Simulation summary

* HfSiO4 (I41/amd), +1.5% uniaxial strain along [001]: r2SCAN (remark: without LO-TO splitting) highest-frequency Γ mode without LO–TO splitting 1012 1/cm [experiment: unstrained HfSiO4 (I41/amd): highest zone-centre phonon = 1022 cm⁻¹ (powder, Raman spectroscopy)]
* InSbSeTe2 (C2/m): MACE-MPA-0+D3(BJ) (machine-learned potential) (remark: without LO-TO splitting) highest-frequency Γ mode without LO–TO splitting 169 1/cm